DFT results

MACE-MPA-0 (machine-learned potential) predicts that a neutral gallium-on-antimony antisite defect (Ga(Sb)) (next to 2 Al and 2 Ga) in Ga7AlP6Sb2 in Pm, no. 6 (supercell size: 32 atoms, reference: pure elements) has an E_form of 0.73 eV.

DFT (PBE) gives the (110) surface of Ru2CoSn in Fm-3m (8.8 Å film) a density of states within about 0.2 eV of the Fermi energy of 1.602 states/eV per atom, a DOS spin polarization near EF of -26.74 % and a maximum site-projected spin moment of 1.915 Bohr magnetons.

PW91 predicts that Ti2GeO6 in C2, no. 5 (remark: doubtful: it includes the strain energy of another functional's geometry) has a formation energy referenced to the P3121 phases of GeO2 and TiO2 of -1.954 meV atom⁻¹.

DFT-LDA predicts that an ultrathin sheet of TaSe2 in P63/mmc, no. 194 (layer count 5) has a work function of 5.71 eV. Experiment gives TaSe2 (P63/mmc) a work function of 5.5 eV (film, 4 layers, in-situ ultraviolet photoemission).

DFT (PBE) predicts that Fe2Pt3PdNi2 in Cmmm has an a-axis lattice constant of 7.350 Å, a b of 7.721 Å and a c-axis lattice parameter of 3.869 Å.

DFT (r2SCAN) predicts that a neutral aluminum vacancy (V(Al)) in LiAg2Al in Fm-3m, no. 225 (32 atoms per supercell) has a mean radial shift ⟨Δr⟩ of the defect's first neighbours (negative if inward) of -0.047 Å and a largest host-atom relaxation distance of 0.047 Å.

DFT (PBE) predicts that a (110)-oriented surface of zinc-blende SnGe (H-terminated 8.6 Å slab) has an electron affinity of 4.01 eV.

HSEsol gives ZnAl2SnO6 in P-3m1, no. 164 a calculated width of the largest electronic gap close to EF of 0.289 eV and a calculated electronic gap between occupied and empty levels of 0.289 eV.

MACE-MPA-0 (machine-learned potential) gives BaSrTiPbO6 in Cm, no. 8 a ΔHf of -2.53 eV/atom.

PBE+D3(BJ) gives ZrBr4 in P2/c, no. 13 a ΔHf of -1.64 eV/atom. As measured, ZrBr4 (Pa-3) has a formation enthalpy of -761 kJ/mol (298 K).

PBE+D3(BJ) gives a neutral S-on-Se antisite (site 1 of 4) in WSSe in Cm (24-atom cell) a mean radial shift ⟨Δr⟩ of the defect's first neighbours (negative if inward) of -0.024 Å and a largest host-atom relaxation distance of 0.024 Å.

PW91 predicts that a tellurium-for-antimony substitution (Te(Sb)) (next to 1 Ga and 3 In) in In2GaAsSb2 in P3m1, no. 156 (on 1 of 12 sublattice sites) (remark: doubtful: it includes the strain energy of another functional's geometry) has a substitution energy of -0.21 eV.

PBE+D3(BJ) gives A7 P in R-3m, no. 166 (remark: doubtful: differences from other cells or methods may come from unequal k-meshes, smearings or other settings) a compression modulus of 57 GPa. When P (R-3m) is measured, the bulk modulus is 46 GPa (rhombohedral, powder, high-pressure phase, extrapolated to zero pressure, diamond anvil XRD).

PBE+D2 predicts that Li2H4O2BrCl in P21/m (remark: doubtful: it includes the strain energy of another functional's geometry) has a formation energy referenced to the Cmcm phases of LiH2OCl and LiH2OBr of 4.487 meV atom⁻¹.

PBEsol+D3(BJ) predicts that a (11-20)-oriented surface of B2AsSb in P3m1, no. 156 (t_film = 3.6 Å) has an ionisation energy of 5.20 eV.

DFT (PBEsol) predicts that a (100)-oriented surface of WMoSi4 in C2/m, no. 12 (t_film = 15.6 Å) has a mean nearest-neighbour (NN) spacing of 2.560 Å, a geometric slab thickness excluding atomic radii of 14.16 Å and a separation of the closest pair of atoms of 2.511 Å.